Simulation summary

Task: estimate the r2SCAN result for Pd3S (space group Cmcm) (+3% uniaxial strain along [100], other dimensions held).
Answer: mean nearest-neighbour distance 2.328 Å, smallest first-neighbour distance of sulfur 2.304 Å and maximum distance from S to its first-shell neighbors 2.460 Å

When SnO2 (P42/mnm) is measured, the shear modulus is 101 GPa (single crystal, Voigt-Reuss-Hill average of ultrasonic elastic constants), the Young's modulus is 236 GPa (298 K) and the Poisson's ratio is 0.29 (298 K).
Q: What does PBEsol give for fluorite-type tin dioxide?
A: The Voigt–Reuss–Hill shear modulus is 63.06 GPa, the Hill-averaged Young's modulus is 171.9 GPa, the elastic stiffness constant C$_{11}$ is 507.5 GPa, the elastic stiffness constant C$_{12}$ is 59.17 GPa, the elastic stiffness constant C$_{44}$ is 16.67 GPa and the ν$_{VRH}$ is 0.363.

Q: What does WC give for InGaS$_{3}$ (space group P6$_{1}$, No. 169)?
A: The direction-averaged hole mass m$_{h}$ (harmonic mean) is 6.636 m_e.

Q: What does PET-MAD-S 1.6 (machine-learned potential) give for Sc$_{2}$Sn$_{3}$ (space group Immm, No. 71)?
A: The Voigt–Reuss–Hill shear modulus is 24.52 GPa, the Hill-averaged Young's modulus is 66.07 GPa, the ν$_{VRH}$ is 0.347, the speed of sound (longitudinal, polycrystalline) is 4.150 km/s, the transverse elastic wave velocity in the polycrystal is 2.007 km/s and the Debye characteristic temperature from elastic data is 231.8 K.

Task: estimate the r2SCAN result for TiVNi8 (space group Pmmm).
Answer: density 8.489 g/cm3, mean nearest-neighbour distance 2.453 Å, a 2.517 Å, b 3.528 Å, lattice parameter c 12.52 Å and average nearest-neighbor distance at the 12-coordinate Ti site 2.549 Å

Task: estimate the SevenNet-l3i5 (machine-learned potential) result for Zr$_{2}$TaMn$_{3}$ (space group P4/mmm, No. 123) (uniaxial strain ε = +0.8% along [001]).
Answer: energy relative to the unstrained structure 0.319 meV per atom and uniaxial stress (tension positive) 0.791 GPa

Task: estimate the PET-OMat-S (machine-learned potential) result for MoPd4Au3 (space group I4/mmm).
Answer: Debye characteristic temperature from elastic data 256.1 K

Q: What does PET-OMAD-S+D3(BJ) (machine-learned potential) give for SnZnSe$_{2}$ (space group P3m1, No. 156) (under an applied pressure of 4 GPa)?
A: The atomic volume is 23.2 Å³ per atom.

Q: What does HSE06+D3 give for Hf$_{3}$Pt$_{2}$S$_{7}$Se$_{3}$ (space group P3m1, No. 156)?
A: The atomic volume is 21.9 Å³ per atom.

Task: estimate the PBEsol result for cubic cesium lead bromide (space group Pm-3m, No. 221).
Answer: calculated direct band gap 1.423 eV

Q: What does r2SCANh give for Sr$_{2}$CdSeO$_{6}$ (space group Fm-3m, No. 225)?
A: The calculated direct band gap is 1.993 eV.

Task: estimate the HSE06 result for URhSn$_{5}$ (space group P4/mmm, No. 123) (remark: doubtful: it includes the strain energy of another functional's geometry).
Answer: ΔE$_{f}$ -0.35 eV per atom